When cubic Cs2KMoBr6 (Fm-3m) is calculated with optPBE-vdW, the magnetization M is 0.30 Bohr magnetons per atom. We ran TM on tetragonal Fe2B (I4/mcm) (+2.4% (001) biaxial strain) and found that its magnetization M is 1.33 Bohr magnetons per atom. As measured, unstrained Fe2B (CuAl2 type, I4/mcm) has a saturation moment per atom of 1.27 μB. When rhombohedral Y6RuO12 (R-3) is calculated with LAK, the magnetization M is 0.11 Bohr magnetons per atom. We ran HLE17 on tetragonal Pt2RhCo4Ni (P4/mmm) and found that its magnetization M is 1.22 Bohr magnetons per atom. We ran HISS on cubic TaFe4Hg (F-43m) and found that its magnetization M is 1.64 Bohr magnetons per atom. When rhombohedral Ta2Fe3Ni (R-3m) (parallel spins) is calculated with SOGGA, the magnetization M is 0.49 Bohr magnetons per atom. We ran DFT (r2SCAN) on rhombohedral RuNi3Ag3Al (R3m) and found that its magnetization M is 0.35 Bohr magnetons per atom. We ran DFT-LDA on monoclinic Zn2V2Se3S3 (Pm) and found that its magnetization M is 0.20 Bohr magnetons per atom. We ran DFT (r2SCAN) on orthorhombic TiAlO3 (Pnma) (-3% [010] uniaxial strain) and found that its magnetization M is 0.20 Bohr magnetons per atom. When tetragonal CdCrSi4O10 (P4/ncc) is calculated with HISS, the magnetization M is 0.25 Bohr magnetons per atom. When trigonal IrNi4Ag (P3m1) is calculated with hybrid DFT (HSE06), the magnetization M is 0.74 Bohr magnetons per atom. When TlRuCrO6 (P312) is calculated with DFT (r2SCAN) (remark: doubtful: the cells may be in different spin or electronic states, so their differences needn't come from the stated change), the magnetization M is 0.54 Bohr magnetons per atom. We ran DFT-LDA on triclinic CrPt4 (P-1) (-1.2% (100) biaxial strain) and found that its magnetization M is 0.00 Bohr magnetons per atom. When rhombohedral Mg2MoInO6 (R3) is calculated with DFT (r2SCAN), the magnetization M is 0.10 Bohr magnetons per atom. We ran TM on Ir3Fe3Pd (Cmcm) and found that its magnetization M is 0.00 Bohr magnetons per atom. We ran DFT (PBEsol) on trigonal SrIr2O6 (P-31m) (+1.5% [0001] uniaxial strain) and found that its magnetization M is 0.17 Bohr magnetons per atom. We ran DFT (r2SCAN) on fergusonite GdNbO4 (+2% [010] uniaxial strain) and found that its magnetization M is 1.17 Bohr magnetons per atom. We ran DFT (PBEsol) on rhombohedral YCoF6 (R-3) (lattice parameters set to InCoF6 values) and found that its magnetization M is 0.50 Bohr magnetons per atom. We ran DFT (r2SCAN) on orthorhombic FeCuSi (Cmcm) (at 8 GPa) and found that its magnetization M is 0.00 Bohr magnetons per atom. When tetragonal HgCr2O4 (I41/amd) (-3% (100) biaxial strain) is calculated with r2SCAN+rVV10, the magnetization M is 0.00 Bohr magnetons per atom. We ran hybrid DFT (HSE06) on hexagonal CeCuCd (P-62m) (remark: doubtful) and found that its magnetization M is 0.40 Bohr magnetons per atom. When D019 MoCo3 (P63/mmc) (-0.5% biaxial strain in the (0001) plane) is calculated with DFT-LDA, the magnetization M is 0.00 Bohr magnetons per atom. When Fe3Si (Fm-3m) is calculated with DFT-LDA, the magnetization M is 1.24 Bohr magnetons per atom. Experiment gives it a saturation moment per atom of 1.27 μB (D0_3, 6.5 K, bulk, prepared at 800 C). When YCo (P63/mmc) (on the lattice of YRu) is calculated with DFT (r2SCAN), the magnetization M is 0.29 Bohr magnetons per atom. Experiment gives YCo (amorphous) a saturation moment per atom of 0.3 μB (film, 4.2 K). We ran hybrid DFT (HSE06) on rhombohedral BaNiS2O8 (R-3) and found that its magnetization M is 0.17 Bohr magnetons per atom. We ran BLYP on tetragonal La2MnZnAs2O2 (P-4m2) and found that its magnetization M is 0.00 Bohr magnetons per atom. We ran DFT-LDA on tetragonal MnFe2Si (P4/mmm) (parallel spins) and found that its magnetization M is 0.75 Bohr magnetons per atom. As measured, MnFe2Si (Fm-3m) has a saturation moment per atom of 0.575 μB (saturation magnetization). When cubic Sr2FeZnO6 (Fm-3m) (at 9 GPa) is calculated with DFT (r2SCAN), the magnetization M is 0.40 Bohr magnetons per atom. When orthorhombic UFeS3 (Cmcm) is calculated with DFT (r2SCAN), the magnetization M is 0.79 Bohr magnetons per atom. We ran DFT (PBEsol) on Mn2Co5Si (Pbam) (remark: doubtful: it relaxed to a cell whose proportions differ from the given one's by over 8%) and found that its magnetization M is 0.91 Bohr magnetons per atom. We ran mBEEF on tetragonal CeCoSb2 (P4/nmm) and found that its magnetization M is 0.47 Bohr magnetons per atom. When tetragonal OsPt4Ni3 (I4/mmm) is calculated with BEEF-vdW, the magnetization M is 0.33 Bohr magnetons per atom.